Calculated properties

At the PET-MAD-S 1.6 (machine-learned potential) level, rhombohedral BePbAs2 in R3m shows a volume per atom of 24 Å^3/atom.
At the GFN1-xTB (tight binding) level, cubic Ag in Fm-3m shows a volume per atom of 19 Å^3/atom. In experiments on Ag (Fm-3m), the volume is 17.06 Å³/atom (diffraction).
According to CHGNet 0.3.0 (machine-learned potential), trigonal GeSi3C3Sn in P3m1 (+1.5% biaxial strain in the (10-10) plane) has a volume per atom of 14 Å^3/atom.
According to DFT-PBEsol, rhombohedral Ti3VO6 in R3 has a volume per atom of 10 Å^3/atom.
At the SevenNet-0 (machine-learned potential) level, Ge3ZrSn2O9 in P-3m1 shows a volume per atom of 14 Å^3/atom.
At the DFT-PBEsol level, LuAgS2 in I41/amd (-0.8% biaxial strain in the (100) plane) shows a volume per atom of 20 Å^3/atom.
At the r2SCAN+D3(BJ) level, tetragonal Mg2ZnP2 in I4/mmm shows a volume per atom of 21 Å^3/atom.
According to DFT (LDA), tetragonal TlAlF4 in P4/mmm has a volume per atom of 13 Å^3/atom. Experimentally, it has a volume of 14.23 Å³/atom (diffraction).
According to PBE+D3(BJ), trigonal Nb2W2S7Se in P3m1 has a volume per atom of 18 Å^3/atom.
According to DFT-PBE, LaYPt4Pb4 in P4mm has a volume per atom of 25 Å^3/atom.
According to MACE-MPA-0 (machine-learned potential), trigonal HgZnSSe in P3m1 has a volume per atom of 25 Å^3/atom.
According to PET-OMat-S (machine-learned potential), tetragonal KMgP in P4/nmm has a volume per atom of 25 Å^3/atom.
According to PET-OMat-S (machine-learned potential), Na2Ta2P3Cl3 in Amm2 has a volume per atom of 21 Å^3/atom.
At the DFT (LDA) level, cubic PbTiO3 in Pm-3m (at 20 GPa) shows a volume per atom of 11 Å^3/atom. Measurements on PbTiO3 (P4mm) at ambient pressure find a volume of 12.66 Å³/atom (90 K, diffraction).
At the DFT-PBE level, ScGa2AlN4 in P4mm shows a volume per atom of 10 Å^3/atom.
According to DFT-PBE, hcp Ni in P63/mmc (spins alternating (11-20) planes) has a volume per atom of 11 Å^3/atom. Measurements on Ni (Fm-3m) find a volume of 10.94 Å³/atom (293 K, diffraction).